Within Boltzmann equation in r2SCAN, monoclinic PdSe₂ is found to have an off-diagonal fraction κOD/κL at 300 K (BTE, r2SCAN) of 0.72 %, a κL anisotropy (max/min) at 300 K from the r²SCAN phonon BTE of 2.33, a lattice thermal conductivity along the least conductive direction at 300 K (BTE, r2SCAN) of 4.92 W/m-K, a mean relative spectral width of the phonon modes at 300 K from Boltzmann transport theory at the r²SCAN level of 0.63 % and an average lattice thermal conductivity at 300 K (r2SCAN) of 8.26 W/m-K. When PdSe2 (Pbca) is measured, the thermal conductivity is 25.35 W/(m K) (nanostructure, 7.2 nm, in the basal plane, 295 K, micro-Raman thermometry).
Within linear response in PBEsol, orthorhombic titanium niobium boride (TiNbB₂) in Amm2 is found to have a dimensionless e-ph coupling constant of 0.29.
Within r2SCAN meta-GGA, trigonal zirconium aluminum carbide (ZrAl₄C₄) in P-3m1 is found to have a ρ_calc of 3.86 g cm⁻³, an energy relative to competing phases of 20 meV per atom, a cohesive energy of 6.00 eV per atom and an electronic density of states at the Fermi level N(EF) of 0.08 per eV per atom.
Within r2SCAN meta-GGA, tetragonal platinum silicide (Pt₃Si₂) in I4/mmm is found to have a total magnetic moment per atom of 0.00 μB/atom.
Ce2SeF4 in R-3m was studied in r2SCAN+D4, where its volume per atom equals 16.3 A^3/atom.
monoclinic GeS₂O₈ in C2/c was studied in r2SCAN+rVV10, where its lattice thermal conductivity along the most conductive direction at 300 K (BTE, r2SCAN) equals 6.69 W/m-K.
SrMg2F6 in P-31m (temperature: 300) was studied in HSE06 hybrid DFT, where its largest principal value of the lattice thermal conductivity tensor at 300 K (HSE06, phonon BTE) equals 6.28 W/m-K, its Tr(κL)/3 of the isotope-pure crystal at 300 K from the phonon Boltzmann equation with HSE06 equals 5.69 W/m-K, its Γ_4ph/Γ_total of heat-carrying modes (300 K, BTE, HSE06) equals 7.0 %, its phonon mean-free-path at a normalised accumulated thermal conductivity of 0.5 at 300 K (Peierls–Boltzmann equation, HSE06) equals 21.8 nm, its κ_lat (a axis, 300 K, HSE06 BTE) equals 6.28 W/m-K and its lattice thermal conductivity along the b axis at 300 K from the Boltzmann transport equation with HSE06 equals 6.28 W/m-K.
Within r2SCAN meta-GGA, Hf3Fe8Zn in R3m is found to have an incompressibility of 142 GPa.
Ra3Sc4O9 in R-3m was studied in r2SCAN meta-GGA, where its incompressibility equals 131 GPa.
hexagonal Mg₅As₃O₁₂F in P6₃/m was studied in DD-RSH-CAM with spin-orbit coupling, where its offset of the lowest direct gap above the band gap calculated with DD-RSH-CAM equals 0.12 eV.
Within HSE06+D3, orthorhombic lead zirconium sulfide (PbZrS₃) in Pnma is found to have a calculated band-gap energy of 1.67 eV.
orthorhombic lithium nickel oxide (LiNi₂O₄) in Imma was studied in r2SCANh, where its volume per atom equals 9.1 A^3/atom.
hexagonal intermetallic BaCu in P6₃/mmc was studied in vdW-DF3-opt2, where its enthalpy of formation equals -0.10 eV per atom.
Within HSEsol, CsErS2 in R-3m (remark: 4f levels left out) is found to have a calculated lowest direct bandgap of 3.54 eV and a calculated band gap in the presence of spin-orbit coupling of 2.81 eV.
Within Boltzmann equation in r2SCAN, CaTaO2N in Pmc21 is found to have an off-diagonal fraction κOD/κL at 300 K (BTE, r2SCAN) of 16.39 %, a κL anisotropy (max/min) at 300 K from the r²SCAN phonon BTE of 1.27, a lattice thermal conductivity along the least conductive direction at 300 K (BTE, r2SCAN) of 3.34 W/m-K, a mean relative spectral width of the phonon modes at 300 K from Boltzmann transport theory at the r²SCAN level of 2.55 % and an average lattice thermal conductivity at 300 K (r2SCAN) of 3.9 W/m-K.
Ga4GeSb2Te in I-42m was studied in r2SCAN+rVV10, where its phononic thermal conductivity κph parallel to the crystallographic a axis at 300 K from the BTE at the r2SCAN level equals 14.04 W/m-K, its κ_lat,b (300 K, BTE, r2SCAN) equals 14.04 W/m-K, its c-axis κ_lat at 300 K from first-principles Boltzmann transport (r²SCAN) equals 12.35 W/m-K, its phonon mean free path at 50% cumulative lattice thermal conductivity at 300 K (BTE, r2SCAN) equals 127.2 nm, its κL (avg., isotopically pure, 300 K, r2SCAN-BTE) equals 13.77 W/m-K and its r2SCAN BTE 4ph share of heat-carrying phonon scattering at T = 300 K equals 11.3 %.
Within G0W0 with spin-orbit coupling, orthorhombic bismuth titanium oxide (Bi₂TiO₅) in Cmc2₁ is found to have a calculated band-gap energy of 4.01 eV.
Within HSE06 hybrid DFT, tetragonal lithium copper indium selenide (LiCuIn₂Se₄) in I-4 is found to have a calculated lowest direct bandgap of 1.56 eV. In the lab, LiCuIn2Se4 (alloy, I-42d) shows a band gap of 1.5 eV.
Within r2SCAN meta-GGA, FeB-type MnB in Pnma is found to have a calculated band-gap energy of 0.00 eV. Measurements on MnB (Pnma) find a band gap of 0 eV (a metal, no gap).
orthorhombic barium gold oxide (Ba₃Au₂O) in Cmcm was studied in r2SCAN+rVV10, where its total magnetic moment per atom equals 0.00 μB/atom.
Within r2SCAN meta-GGA, Ti2VPd in P4/mmm is found to have an enthalpy of formation of -0.35 eV per atom.
CsCl-type ZnZr was studied in r2SCAN meta-GGA, where its incompressibility equals 115 GPa.
Within Boltzmann equation in r2SCAN, rhombohedral manganese tungsten oxide (Mn₃WO₆) in R-3 (remark: without scattering by spins) is found to have a κL anisotropy (max/min) at 300 K from the r²SCAN phonon BTE of 1.25, a lattice thermal conductivity along the least conductive direction at 300 K (BTE, r2SCAN) of 1.61 W/m-K, an isotropic average of the lattice thermal conductivity tensor at 300 K (Boltzmann transport, r2SCAN meta-GGA) of 1.88 W/m-K and an isotropically averaged lattice contribution to the thermal conductivity for a crystallite size of 20 nm at 300 K (DFT, r2SCAN) of 1.36 W/m-K.
Within r2SCAN meta-GGA, orthorhombic hafnium oxide (HfO₂) in Pbcn (temperature: 300) is found to have a lattice thermal conductivity along the most conductive direction at 300 K (BTE, r2SCAN) of 15.19 W/m-K, a κL (avg., isotopically pure, 300 K, r2SCAN-BTE) of 13.37 W/m-K, a r2SCAN BTE 4ph share of heat-carrying phonon scattering at T = 300 K of 3.4 %, a phonon mean free path at 50% cumulative lattice thermal conductivity at 300 K (BTE, r2SCAN) of 43.2 nm, a phononic thermal conductivity κph parallel to the crystallographic a axis at 300 K from the BTE at the r2SCAN level of 14.95 W/m-K and a κ_lat,b (300 K, BTE, r2SCAN) of 9.66 W/m-K. In the lab, HfO2 (phase not stated) shows a thermal conductivity of 1.73 W/(m K) (ceramic).
Within r2SCAN meta-GGA, orthorhombic barium palladium antimonide (BaPdSb₂) in Cmcm is found to have an incompressibility of 60 GPa.
triclinic AlIn₂AsSe₃ in P1 (temperature: 300) was studied in Boltzmann equation in r2SCAN+rVV10, where its isotropic average of the lattice thermal conductivity tensor at 300 K (Boltzmann transport, r2SCAN meta-GGA) equals 5.38 W/m-K, its lattice thermal conductivity along the least conductive direction at 300 K (BTE, r2SCAN) equals 4.88 W/m-K, its κL anisotropy (max/min) at 300 K from the r²SCAN phonon BTE equals 1.18 and its r2SCAN+vdW average phonon linewidth-to-frequency ratio at 300 K equals 1.0 %.
The (001) surface of Mg2NiNb2O8 in C2/c was studied in r2SCAN meta-GGA, where its surface formation energy equals 1.22 J/m².
rock salt SnC was studied in r2SCAN+rVV10, where its volume per atom equals 13.3 A^3/atom.
rhombohedral ZnSmPO in R-3m was studied in r2SCAN meta-GGA, where its volume per atom equals 17.2 A^3/atom.
Within r2SCAN meta-GGA, tetragonal intermetallic YAgIn₂ in I4/mmm is found to have a volume per atom of 23.0 A^3/atom.
scheelite-type LuAsO₄ (temperature: 300, grain: 20) was studied in Boltzmann equation in PBEsol, where its PBEsol-BTE ⟨κ_lat⟩ at 300 K equals 8.52 W/m-K, its lowest directional κL at 300 K from the PBEsol phonon Boltzmann transport equation equals 6.43 W/m-K, its lattice thermal conductivity anisotropy κ_max/κ_min at 300 K (PBEsol, BTE) equals 1.49, its mean frequency-normalised phonon broadening at 300 K from Boltzmann transport with the PBEsol functional equals 1.19 %, its κC/(κP + κC) at T = 300 K (PBEsol phonon BTE) equals 2.72 % and its directionally averaged κL at 300 K for 20 nm grains from the PBEsol phonon BTE equals 3.36 W/m-K.
monoclinic mercury indium telluride (HgIn₂Te₂) in P2₁/m was studied in r2SCAN+rVV10, with independent particles, where its film extinction coefficient at 193 nm equals 1.78 and its Re(ñ) of the film at 193 nm equals 0.99.